Simulation summary

MS-B86bl predicts that Ga5MgPt4 (Cm) (+1% axial strain in the [001] direction) has a density of states N(E) averaged over approximately EF ± 0.2 eV of 0.257 states/eV per atom.
GGA-PBEsol gives ordered CoGa0.8Al0.2 (P4/mmm) (-0.75% axial strain in the [110] direction) (remark: doubtful: the average over energy may be far from the value at the Fermi level itself, and can even change the other way) a density of states N(E) averaged over approximately EF ± 0.2 eV of 0.623 states/eV per atom.
vdW-DF-C09 gives CaMgPd2Si2 (P-3m1) a density of states N(E) averaged over approximately EF ± 0.2 eV of 0.411 states/eV per atom.
HSE gives BaSr5 (P4/mmm) a density of states N(E) averaged over approximately EF ± 0.2 eV of 0.987 states/eV per atom.
SG4 gives Ga3BP2Sb2 (Cm) (+1.5% shear strain between [100] and [010]) a density of states N(E) averaged over approximately EF ± 0.2 eV of 0.068 states/eV per atom.
rev-vdW-DF2 predicts that NbTeTi (P4/nmm) (at the lattice parameters of TiNbSe) has a density of states N(E) averaged over approximately EF ± 0.2 eV of 0.777 states/eV per atom.
MGGAC gives B2In (P6/mmm) a density of states N(E) averaged over approximately EF ± 0.2 eV of 0.252 states/eV per atom and a Fermi-surface average of vF of 13.36 10⁵ m/s.
EV93 predicts that Mn3Ge (P63/mmc) (+2.4% uniaxial strain along [1-100]) has a density of states N(E) averaged over approximately EF ± 0.2 eV of 0.856 states/eV per atom, a spin polarization near the Fermi level of 4.91 % and a largest on-site spin moment of 1.688 μB. As measured, unstrained Mn3Ge (hexagonal, breathing kagome, P63/mmc) has an ordered moment of 2.2 μB (for Mn, 10 K, polarized neutron diffraction).